Calculated properties

InAlWO₆ [P3̄1c]
functional: r2SCAN
calculated smallest direct gap: 3.259 eV

AgInS₂ [P4̄m2]
functional: AM05
remark: doubtful: it includes the strain energy of another functional's geometry
energy relative to the Pmn21 order: -66.24 meV/atom

GeSb₆S₁₀ [R3̄m], -1.5% equibiaxial strain in (0001)
functional: HSE06
calculated smallest direct gap: 0.803 eV

CuAl₃P₂Te₂ [P4̄m2]
functional: vdW-DF-cx
calculated smallest direct gap: 0.652 eV

Mn2AuSnS4 [I-42m]
functional: PBEsol
formation energy: -0.30 eV per atom

BiTe [P6₃/mmc]
functional: GFN1-xTB (tight binding)
volume: 38.7 Å³ per atom
measured: BiTe (P-3m1): volume = 33.94 Å³/atom (diffraction)

SiO2 [Cc], +0.75% biaxial strain in the (001) plane
functional: r2SCAN0
calculated band gap: 8.46 eV
measured: unstrained SiO2 (amorphous): band gap = 8.9 eV (approximate)

WMoIrCu [Pmm2], under 5 GPa
functional: r2SCAN
volume: 14.1 Å³ per atom

NaMg₄PAs₂ [P4/mmm]
functional: HSE06
volume: 23.5 Å³ per atom

Sc₄GeSe₃ [P2/c]
functional: AM05
density of states within about 0.4 eV of the Fermi level: 0.439 states/eV per atom

HfZr₄Se₅Te₅ [P3m1], [11̄00] axis strained uniaxially by -1.5%
functional: r2SCAN+rVV10
mean transverse strain: 0.324 %

MgScAlHfO₆ [R3]
functional: RPA@r2SCAN
formation energy: -3.49 eV per atom